Computed values

1. Janus SnSSe (P3m1), 2D sheet, 1 layer thick: PBE+D3 computed bandgap 0.93 eV [expt.: SnSSe (alloy, P-3m1): band gap = 1.59 eV (nanostructure, diffuse reflectance)]
2. YScB₄ (Pmmm): DFT-r2SCAN computed bandgap 0.00 eV
3. Bi2O2BrCl (Imma), sheet, 2 layers: r²SCAN+D3(BJ) computed bandgap 2.81 eV
4. Co₂Cu₂Al (110) surface (Imm2), 4.1 Å thick film: rVV10 computed bandgap 0.00 eV
5. Cs₃RbH₄ (Pm3̄m): HSE06@PBE computed bandgap 2.64 eV
6. α-Al₂O₃: DFT-HSE06 computed bandgap 8.29 eV [expt.: band gap = 8.8 eV (α, 300 K)]
7. Na2LiSbO4 (P-6m2), (11-20) surface, 5.4 Å film: DFT-PBEsol computed bandgap 0.00 eV
8. MgHf₂O₅ (Cmcm): HSE06@PBE computed bandgap 6.44 eV
9. 1T-HfSe2 (P-3m1), sheet, 4 layers: HSE06@PBE computed bandgap 1.12 eV [expt.: bulk HfSe2 (CdI2 type, P-3m1): band gap = 1.13 eV (indirect, optical absorption)]
10. Te₁₁Se (C2): DFT-r2SCAN (remark: doubtful: so small a gap may close between the k-points) computed bandgap 0.08 eV
11. Si (001) surface, 6.8 Å layer with hydrogen surface passivation: DFT-HSE06 computed bandgap 2.44 eV [expt.: bulk Si (crystalline, Fd-3m): band gap = 1.1 eV]
12. MoSSe (P3̄m1), 2D sheet, 2-layer: LDA (VWN) computed bandgap 1.18 eV [expt.: MoSSe (P3m1): optical gap = 1.78 eV (film, 1 layer, 0 K, photoluminescence of the neutral exciton)]